PET-MAD-S 1.6 (machine-learned potential) predicts that NaBa2O6At (space group Fm-3m) (-2.4% uniaxial strain along [001]) has a strain-induced change in total energy of 4.257 meV atom⁻¹ and a uniaxial stress (+ tensile, − compressive) of -3.943 GPa.
rVV10 predicts that C10H5ClS3 (space group P-1) has a calculated lowest direct bandgap of 0.977 eV.
optB88-vdW gives Ba2InO3Br (space group P4/nmm) a harmonic average of the effective mass of holes over crystal directions of 0.907 m0.
MACE-MPA-0+D3(BJ) (machine-learned potential) gives ZnIn2GeO6 (space group R3) (-0.8% uniaxial strain along [0001]) a volume of 11.4 Å³/atom.
DFT (LDA) predicts that HfReSe3Te (space group P3m1) has an E_f of -0.57 eV atom⁻¹.
HLE16 gives Cu2CdSnSeS3 (space group P1) a harmonic average of the effective mass of holes over crystal directions of 0.526 m0.
TM gives HgMgSe2 (space group Cmc21) (on the lattice of CdMgSe2) a CBM effective mass of 0.22 m0.
DFT-r2SCAN gives YCoAlGa (space group Cmc21) an elastic Debye temperature θ_D of 370.9 K.
MACE-MPA-0 (machine-learned potential) gives TiNi2B4 (space group Immm) a min. optical phonon freq. at Γ (imag. as negative) of 156.0 cm-1.
DFT-r2SCAN gives Sr4Ni3PdIn4 (space group Pm) a shortest In–neighbor distance in the first coordination shell of 2.685 angstrom and a longest center-to-vertex distance in the In coordination polyhedron of 2.894 angstrom.
MACE-MPA-0 (machine-learned potential) gives PbCd4S3Te2 (space group I4/mmm) an E_f of -0.40 eV atom⁻¹.
N12 predicts that Al7PSb6 (space group I-4m2) has a CBM effective mass of 0.24 m0.
rev-vdW-DF2 predicts that RbCuInF6 (space group P312) has a total magnetic moment per atom of 0.11 μB/atom.
vdW-DF3-opt1 gives C6H10BrNPbS2 (space group P-1) a calculated bandgap of 3.01 eV.
When unstrained PbZrO3 (Pbam) is measured, the density is 8.3 g/cm³. DFT-r2SCAN predicts that PbZrO3 (space group R-3) (+0.5% uniaxial strain along [0001]) has an a of 5.559 angstrom, a c-axis length of 19.41 angstrom, a crystal density of 6.645 g/cc, a nearest-neighbor distance averaged over all atoms of 2.134 angstrom, a shortest Zr–neighbor distance in the first coordination shell of 2.096 angstrom and a longest center-to-vertex distance in the Zr coordination polyhedron of 2.113 angstrom.
PBEsol+DMFT predicts that V2NiAl2B2 (space group Cmmm) has a largest long-lived d-shell local moment in the paramagnetic state of 0.261 μ_B, a maximum short-time (τ = 0) d-shell moment of 1.821 μ_B and a mass enhancement factor of 1.262.
DFT-HSE06 predicts that Cu6TaVTe8 (space group P-4m2) has an E_f of -0.38 eV atom⁻¹.
DFT-r2SCAN predicts that Hf6NO (space group R-3) (at 3 GPa) has a volume of 16.9 Å³/atom.
mBJ gives Sn3HfO8 (space group C222) (on the lattice of Sn3GeO8) a calculated bandgap of 4.89 eV.
DFT-HSE06 predicts that HfZr3O8 (space group I-42m) (-0.75% biaxial strain in the (100) plane) has a calculated lowest direct bandgap of 5.669 eV and a median optical transition energy of 9.939 eV.
DFT-HSE06 gives BaSrRu2O6 (space group Imm2) a calculated bandgap of 0.00 eV.
PET-MAD-S 1.6 (machine-learned potential) gives CsZnBiBr6 (space group P-31c) a volume of 39.7 Å³/atom.
SevenNet-l3i5 (machine-learned potential) predicts that In3CdBi (space group P21/m) (remark: doubtful: it relaxed to a cell whose proportions differ from the given one's by over 8%) has a bulk modulus B_0 of 31 GPa.
PET-MAD-S 1.6 (machine-learned potential) predicts that SrAgAs (space group P63/mmc) has an E_f of -0.93 eV atom⁻¹.
DFT-HSE06 gives La5YAs6 (space group C2/m) a D(E) averaged from about 0.4 eV below to about 0.4 eV above E_F of 0.059 states/eV per atom.
DFT-r2SCAN gives B11 TiAu (+2% biaxial strain in the (001) plane, other dimensions held) a calculated bandgap of 0.00 eV.
rev-vdW-DF2+SOC predicts that MnIr3O8 (space group R-3m) (+2% uniaxial strain along [11-20], other dimensions held) has a total magnetic moment per atom of 0.20 μB/atom.
DFT-r2SCAN gives Cd4Te3Se (space group P-43m) (-0.8% biaxial strain in the (001) plane) a volume of 33.4 Å³/atom.
DFT-HSE06 gives IrTeBr (space group P3m1) a CBM effective mass of 1.04 m0.
As measured, unstrained Sr2CuGaO3S (P4/nmm) has a band gap of 2.43 eV (powder, diffuse reflectance). r²SCANh predicts that Sr2CuGaO3S (space group P4/nmm) (+1.8% shear strain between [001] and [110]) has a calculated bandgap of 1.90 eV.
DFT-HSE06 gives SrAu2Se2 (space group C2/c) a calculated bandgap of 1.01 eV.
PET-OMat-S (machine-learned potential) predicts that TiPtSe2Te2 (space group Cm) (remark: doubtful: it includes the strain energy of another functional's geometry) has an E_f of -0.65 eV atom⁻¹.